DFT results

r2SCAN meta-GGA predicts that AlCo$_2$GaHf$_2$Ir$_2$ [P$\bar{4}$m2] has a density of states within about 0.2 eV of the Fermi level of 0.248 states/eV per atom, a spin polarisation near the Fermi level of 98.87 % and a largest spin moment on one atom of 1.249 μB. HSE06 hybrid DFT predicts that a two-dimensional (2D) nanosheet of SeSn$_2$Te (strained +1.2% along both in-plane axes) has a calculated smallest direct gap of 1.015 eV, an energy relative to the unstrained cell of 2.038 meV/atom and a mean in-plane stress, positive in tension of 1.071 N/m. HSE06 hybrid DFT predicts that Ni$_2$Pd$_5$Sb [I4/mmm] has a density of states within about 0.2 eV of the Fermi level of 0.333 states/eV per atom, a spin polarisation near the Fermi level of -12.72 % and a largest spin moment on one atom of 1.336 μB. HSE06 hybrid DFT gives Sc2Y2GaN5 [R-3m] an elastic constant C33 of 405.2 GPa, an elastic constant C44 of 103.5 GPa, a Poisson's ratio (Hill average) of 0.283, a longitudinal speed of sound in a polycrystal of 7.687 km/s, a transverse speed of sound in a polycrystal of 4.227 km/s and an elastic Debye temperature of 610.0 K. RPA@r²SCAN gives Au$_2$Ga [Fm$\bar{3}$m] an energy of formation of -0.1 eV per atom. HSE06+BSE predicts that OSr [P6$_3$/mmc] ((11$\bar{2}$0) biaxial strain, ε = +1%) has a reflectance at 589 nm of 12.59 % and a refractive index at 589 nm of 2.100. Experiment gives unstrained OSr (rock-salt, Fm-3m) a refractive index of 1.88 (at 535 nm). HSE06 hybrid DFT predicts that hexagonal O$_3$W [P6/mmm] ((11$\bar{2}$0) biaxial strain, ε = +1%) has a mean electron mass of 0.28 electron masses. In experiments on unstrained O3W (P21/c), the electron mass is 0.9 m_e (298 K, approximate value). LDA (VWN) predicts that CaCsP [P4/nmm] has a mean electron mass of 0.33 electron masses. HSE06 hybrid DFT predicts that Hf2Ag [Cmmm] has an energy of formation of 0.2 eV per atom. DFT (PBEsol) predicts that Mn$_3$TaV$_2$ [P4/mmm] has a density of 10.09 g/cm³, a mean distance to the nearest neighbour of 2.499 Å, a lattice constant a of 2.905 Å, a lattice constant c of 8.729 Å and a mean distance from the V site to its 14 nearest neighbours of 2.662 Å. DFT (PBEsol) gives Cr$_3$N$_6$NbZr$_2$ [P3m1] a density of 7.192 g/cm³, a mean distance to the nearest neighbour of 2.115 Å, a lattice constant a of 3.084 Å, a lattice constant c of 14.45 Å and a mean distance from the Zr site to its 6 nearest neighbours of 2.232 Å. WC predicts that FeGaMnV [F$\bar{4}$3m] (+3.6% strain applied along the [111] axis) has a net moment of 0.2 μB per atom. In the lab, unstrained FeGaMnV (alloy, disordered L2_1-type Heusler, Fe/Mn mixed 50:50, Fm-3m) shows a saturation moment per atom of 0.23 μB (5 K, isothermal magnetization). HSE06+D3 gives Kr [P63/mmc] (at 0.5 GPa) a calculated smallest direct gap of 8.701 eV and a hole mass (harmonic mean over directions) of 2.208 m_e. When Kr (Fm-3m) at ambient pressure is measured, the optical gap is 10.17 eV (n=1 exciton in vacuum-ultraviolet absorption). DFT (PBEsol) predicts that BInN$_2$ [P3m1] (in the GaBN$_2$ lattice) (remark: without LO-TO splitting) has a top optical phonon of 1395 cm⁻¹. EAM (force field) predicts that Ag$_2$Pd$_5$Zr [I4/mmm] has a bulk modulus of 132 GPa. HSE06 hybrid DFT gives orthorhombic tridymite (O$_2$Si) [C222$_1$] ((010) biaxial strain, ε = +1.6%) a longest distance from Si to its first shell of neighbours of 1.609 Å. PBEsol+U gives As$_3$Li$_4$MnO$_{12}$V [P1] a net moment of 0.3 μB per atom. HSE06 hybrid DFT gives CsAlS2 [C2/c] (-2.25% uniaxial strain along [010]) a longest distance from Cs to its first shell of neighbours of 3.783 Å and a mean transverse strain of 0.561 %. PET-OMAD-S (machine-learned potential) gives BaSn$_6$ [Cmcm] a volume of 33 Å³ per atom. PBEsol+D3(BJ) predicts that Sr2CuZn2Sb3 [P63/mmc] (remark: doubtful: it includes the strain energy of another functional's geometry) has an energy of formation of -0.5 eV per atom. HISS gives Cs3MnCl5 [I4/mcm] an elastic constant C44 of 9.30 GPa, a largest spin moment on one atom of 4.507 μB, a Poisson's ratio (Hill average) of 0.261, a longitudinal speed of sound in a polycrystal of 2.518 km/s, a transverse speed of sound in a polycrystal of 1.433 km/s and an elastic Debye temperature of 143.9 K. MACE-MPA-0+D3(BJ) (machine-learned potential) predicts that Ca$_3$N$_3$Si [R$\bar{3}$] has an elastic constant C44 of 56.17 GPa, a Poisson's ratio (Hill average) of 0.238, a longitudinal speed of sound in a polycrystal of 7.526 km/s, a transverse speed of sound in a polycrystal of 4.415 km/s and an elastic Debye temperature of 594.4 K. HSE06 hybrid DFT predicts that Al$_2$MnV [P4/mmm] ((001) biaxial strain, ε = +3%) has a density of states within about 0.2 eV of the Fermi level of 0.426 states/eV per atom, a spin polarisation near the Fermi level of -53.13 % and a largest spin moment on one atom of 3.329 μB. HSE06 hybrid DFT predicts that Mg2Hg2SSe3 [R3m] (+0.75% uniaxial strain along [1-100]) has a calculated smallest direct gap of 0.918 eV, an energy relative to the unstrained cell of -0.044 meV/atom and a uniaxial stress, positive in tension of 0.347 GPa. PBEsol+DMFT predicts that Heusler Au$_2$InMn has a largest lasting moment of a d shell in the paramagnet of 3.776 μB and a largest instantaneous moment of a d shell of 3.867 μB. rSCAN predicts that Co$_3$GePdSi$_3$ [R3] (external pressure of 5 GPa) has a density of states within about 0.2 eV of the Fermi level of 0.415 states/eV per atom. HSE06 hybrid DFT predicts that Co7Ni5 [Pmm2] (+3% uniaxial strain along [001], other dimensions held) (remark: doubtful: the cell isn't fully relaxed) has a calculated band gap of 0.0 eV. r2SCAN meta-GGA gives O$_{15}$V$_8$ [P$\bar{1}$] a net moment of 0.4 μB per atom. r2SCAN meta-GGA gives Ag$_2$Sc$_3$ [I4/mmm] a calculated band gap of 0.0 eV. r²SCAN+rVV10 gives PtSSe [P3m1] ((0001) biaxial strain, ε = -1.5%) an energy relative to the unstrained cell of 5.270 meV/atom and a mean in-plane stress, positive in tension of -2.813 GPa. r2SCAN meta-GGA gives B$_2$CoPd [Pmc2$_1$] (in the CoNiB$_2$ lattice) a density of states within about 0.2 eV of the Fermi level of 0.484 states/eV per atom. r2SCAN meta-GGA predicts that Au$_3$Co$_2$Ti$_3$ [P$\bar{6}$2m] has a lattice constant a of 6.835 Å, a lattice constant c of 2.952 Å, a density of 11.85 g/cm³, a mean distance to the nearest neighbour of 2.578 Å, a shortest distance from Ti to its first shell of neighbours of 2.523 Å and a longest distance from Ti to its first shell of neighbours of 2.952 Å.